Calculated properties

Calculations on lithium indium disulfide [R3̄m] with r²SCAN yield a cell volume per atom of 18.7 Å^3/atom. As measured, LiInS2 (Pna21) has a volume of 22.43 Å³/atom (diffraction).